Calculations on the Ni-Ag-Cu compound NiAgCu3 (Imm2) (+3% (001) biaxial strain) with DFT (PBEsol) (remark: without LO-TO splitting) yield a highest phonon wavenumber at q = 0 (without LO–TO splitting) of 236 cm^-1.
Calculations on ordered Mg0.25Hg0.75S0.75Te0.25 (Pmn21) with PET-OMat-S+D3(BJ) (machine-learned potential) yield a lowest zone-center optical phonon frequency (negative if imaginary) of 11.44 cm^-1.
With HSE06 hybrid DFT, we obtain for the Zn-Au-Cu compound Zn5AuCu2 (I4/mmm) (using the Pd5AuCu2 cell parameters) a calculated energy gap of 0.00 eV.
Calculations on YPtPdIn (F-43m) with DFT (PBEsol) yield a K0 of 130 GPa.
Calculations on InB3P3Sb (P3m1) with HSE06 hybrid DFT yield a V/N of 16.1 Å³ per atom.
With TPSS, we obtain for KTlSe3 (potassium thallium selenide) (Cmc21) a CBM effective mass of 0.26 m₀.
With DFT (PBEsol), we obtain for Cd2YPO6 (R-3) a static εr of 32.3.
With DFT (PBEsol), we obtain for B6PAs3Sb2 (P3m1) (remark: without LO-TO splitting) a highest phonon wavenumber at q = 0 (without LO–TO splitting) of 752 cm^-1.
Calculations on La3As2Sb (P-3m1) with vdW-DF3-opt2 yield a calculated energy gap of 0.00 eV.
Calculations on ScB3N4 (Pm) with PET-MAD-S 1.6 (machine-learned potential) yield a V/N of 8.2 Å³ per atom.
With DFT (PBEsol), we obtain for PdAlO2 (palladium aluminum oxide) (P63/mmc) an average DOS within approximately ±0.2 eV of the Fermi level of 0.122 states/eV per atom, a Voigt–Reuss–Hill shear modulus of 99.74 GPa, a Hill-averaged Young's modulus of 257.3 GPa, a single-crystal elastic constant C11 of 341.9 GPa, a single-crystal elastic constant C12 of 109.1 GPa and a single-crystal elastic constant C13 of 85.66 GPa.
With r2SCAN meta-GGA, we obtain for Na2HfCl2Br4 (C2/m) a lowest zone-center optical phonon frequency (negative if imaginary) of 30.91 cm^-1, a mean high-frequency relative permittivity of 2.980 and a static refractive index n(0) averaged over directions of 1.726.
Calculations on Ba3SrNb2O9 (barium strontium niobium oxide) (P-3m1) (uniaxial strain ∥ [11-20]: +1%) with r2SCAN meta-GGA yield an E(ε) − E(0) of 0.747 meV/atom and a σ (uniaxial, tension positive) of 1.523 GPa.
Calculations on orthorhombic SiS2 (uniaxial strain ∥ [100]: -1.5%) with PET-MAD-S 1.6+D3(BJ) (machine-learned potential) yield a V/N of 24.5 Å³ per atom. When unstrained SiS2 (Ibam) is measured, the volume is 24.96 Å³/atom (diffraction).
With r2SCAN meta-GGA, we obtain for Rb3SO4F (P-43m) a CBM effective mass of 0.50 m₀.
Calculations on ordered InTa0.5Nb0.5O4 (P2) (+1.5% biaxial strain in (010), no Poisson relaxation) with r2SCAN meta-GGA (remark: without LO-TO splitting) yield a highest phonon wavenumber at q = 0 (without LO–TO splitting) of 787 cm^-1.
With PET-OMAD-S (machine-learned potential), we obtain for ordered In0.4Ga0.4Al0.2Sb (I-4m2) (remark: without LO-TO splitting) a highest phonon wavenumber at q = 0 (without LO–TO splitting) of 312 cm^-1.
With r2SCAN meta-GGA, we obtain for LaCuS2 (lanthanum copper sulfide) (P3m1) (at p = 1 GPa) a lattice parameter a of 4.082 Å, a lattice parameter c of 6.216 Å, a ρ of 4.934 g/cm3, a ⟨dNN⟩ of 2.449 Å, a minimum distance from Cu to its nearest neighbors of 2.275 Å and a maximum first-shell bond length around copper of 2.447 Å. In the lab, LaCuS2 (monoclinic, P21/c) at ambient pressure shows a density of 5.29 g/cm³ (single crystal, directly measured density).
With rVV10, we obtain for HfSn2SiO6 (R3) a calculated Eg^dir of 3.119 eV.
Calculations on Eu2PdPtGe6 (europium palladium platinum germanide) (Amm2) with HSE06 hybrid DFT yield a V/N of 20.3 Å³ per atom.
With PET-OMat-S (machine-learned potential), we obtain for KNaZn2P2 (P4mm) (on the lattice of RbNaZn2P2) a lowest zone-center optical phonon frequency (negative if imaginary) of 90.40 cm^-1.
With r2SCAN meta-GGA, we obtain for ordered In0.5Al0.5N (P3m1) (uniaxial strain ∥ [1-100]: -0.8%) (remark: without LO-TO splitting) a highest phonon wavenumber at q = 0 (without LO–TO splitting) of 729 cm^-1.
With MACE-MPA-0 (machine-learned potential), we obtain for SrHOI (P63mc) a heat of formation of -2.01 eV per atom.
Calculations on SrTi2N3 (strontium titanium nitride) (Immm) with r2SCAN+SOC yield a V/N of 12.5 Å³ per atom.